Calculated properties

r2SCAN+rVV10 predicts that CuNaRbI3 (Cmcm) has a computed band gap of 2.8 eV.
hybrid DFT (HSE06) gives silver(I) selenite (Cm) a computed band gap of 3.4 eV. When Ag2SeO3 (P21/c) is measured, the band gap is 3.72 eV (powder, diffuse reflectance).